Computed values

HSE06+D3(BJ) run on cinnabar-type HgSe (P3_221), (11-20)-plane biaxial strain: +3% finished: V/N = 26 Å³ per atom [measured: unstrained HgSe (F-43m): volume = 27.98 Å³/atom (diffraction)]
r²SCAN+D3(BJ) run on orthorhombic ordered GaSBr0.5I0.5 (Pmm2) finished: V/N = 25 Å³ per atom
PBEsol run on rhombohedral Mg2Pb3S3Se2 (R-3m), (10-10)-plane biaxial strain: +2% finished: V/N = 24 Å³ per atom
LDA run on tetragonal W2Al (I4/mcm) finished: V/N = 15 Å³ per atom